* CuLaOSe in P4/nmm, No. 129, +2% uniaxial strain parallel to [100]: DFT (PBEsol) volume 17.6 Å3/atom [experiment: unstrained CuLaOSe (P4/nmm): volume = 18.19 Å³/atom (diffraction)]
* SnGe<sub>3</sub>S<sub>2</sub>Se<sub>2</sub> in Imm2, No. 44, at p = 2 GPa: HSE03 calculated direct gap E<sub>g</sub>,dir 0.462 eV
* R8 Si, at p = 2.5 GPa: PET-OMAD-S (machine-learned potential) lowest q = 0 optical phonon frequency ν<sub>opt</sub> (minus sign if imaginary) 114.9 cm-1
* SnRuBa<sub>2</sub>O<sub>6</sub> in P4/mmm, No. 123: LAK calculated band gap E<sub>g</sub> 0.00 eV
* TaGaSr<sub>2</sub>O<sub>6</sub> in I4/m, No. 87, ε<sub>biax</sub> = +1% in the (001) plane, all other strains zero: HSE06@PBE calculated direct gap E<sub>g</sub>,dir 5.865 eV
* NiLa<sub>2</sub>SiS<sub>6</sub> in P4/mmm, No. 123, at p = 10 GPa: PET-OMat-S (machine-learned potential) volume 17.6 Å3/atom
* SnHfSr<sub>3</sub>O<sub>7</sub> in I4mm, No. 107, (001) biaxial strain, ε = +0.75%: DFT (PBEsol) electron effective mass m* 0.44 m_0
* ZnSiP<sub>2</sub> in Pmm2, No. 25: r2SCAN meta-GGA energy relative to the I-42d ordering 47.98 meV per atom
* β′-ZnAu: DFT (PBEsol) elastic stiffness coefficient c<sub>44</sub> 57.64 GPa, isotropic Poisson ratio (VRH) 0.426 [experiment: C44 = 66.6 GPa (single crystal, 0 K, resonant ultrasound spectroscopy)]
* Heusler Co<sub>2</sub>MnSi in Fm-3m, No. 225, at p = 5 GPa: r2SCAN meta-GGA electronic density of states near the Fermi level (within about 0.2 eV) 0.269 states/eV per atom, average v<sub>F</sub> 5.853 10⁵ m/s, spin polarization near the Fermi level 99.92 %, maximum atom-resolved spin moment 3.027 μ_B [experiment: Co2MnSi (Heusler, Fm-3m) at ambient pressure: ordered moment = 3.57 μB (for Mn)]
* B<sub>4</sub>As<sub>3</sub>Sb in Cm, No. 8, (001) biaxial strain, ε = -3%: GFN1-xTB (tight binding) strain energy per atom 27.24 meV per atom, average in-plane stress (tensile positive) -11.03 GPa
* NbFeBa<sub>2</sub>O<sub>6</sub> in P4/mmm, No. 123: PBE+U (remark: not the ground state) total magnetic moment per atom 0.49 Bohr magnetons per atom
* ordered Ba<sub>0.25</sub>Ca<sub>0.75</sub> in Fm-3m, No. 225, in the BaSr<sub>3</sub> lattice: PBE+SOC incompressibility 7 GPa
* LiGe<sub>3</sub>P<sub>3</sub> in Pmc2<sub>1</sub>, No. 26: DFT (PBEsol) (remark: doubtful: it includes the strain energy of another functional's geometry) formation energy -0.19 eV atom⁻¹
* PtK<sub>2</sub>C<sub>2</sub> in P-3m1, No. 164, +3% uniaxial strain parallel to [11-20]: GLLB-SC (remark: doubtful) directional harmonic mean hole mass ⟨1/m<sub>h</sub>*⟩⁻¹ 0.576 m_0
* WC3O8 in C2: r2SCAN meta-GGA (remark: doubtful: it includes the strain energy of another functional's geometry) formation energy -1.03 eV atom⁻¹
* ordered Hf<sub>0.25</sub>Zr<sub>0.75</sub>C in P4/mmm, No. 123, ε<sub>biax</sub> = +1% in the (001) plane, all other strains zero: DFT (PBEsol) avg. NN distance r<sub>NN</sub> 2.320 Å, shortest bond length from C to its first coordination sphere 2.309 Å, longest C bond length in the first coordination shell 2.351 Å
* InAlPSb in P3m1: PW91 volume 28.4 Å3/atom
* WTeO<sub>6</sub> in P2<sub>1</sub>, No. 4: DFT (PBEsol) electron effective mass m* 0.56 m_0
* wurtzite MgO in P6<sub>3</sub>mc, No. 186, -2.4% uniaxial deformation along [1-100], cell otherwise fixed: rigid-ion Morse (force field) lowest q = 0 optical phonon frequency ν<sub>opt</sub> (minus sign if imaginary) 148.4 cm-1
* Au<sub>3</sub>CsS<sub>2</sub> in P-3m1, No. 164: DFT (PBEsol) elastic stiffness coefficient c<sub>13</sub> 8.97 GPa, elastic stiffness coefficient c<sub>33</sub> 10.86 GPa, elastic stiffness coefficient c<sub>44</sub> 7.75 GPa, isotropic Poisson ratio (VRH) 0.299, longitudinal sound velocity v<sub>l</sub> (polycrystalline) 1.592 km s⁻¹, shear sound speed (polycrystalline) 0.853 km s⁻¹
* AlIn<sub>2</sub>N<sub>3</sub> in Cmc2<sub>1</sub>, No. 36, (100) biaxial strain, ε = +0.75%: DFT (PBEsol) volume 13.7 Å3/atom
* KScFe2O4 in P4/mmm: DFT (PBE) volume 12.9 Å3/atom
* HfCuPbO<sub>4</sub> in I4mm, No. 107: AM05 electronic density of states near the Fermi level (within about 0.2 eV) 0.119 states/eV per atom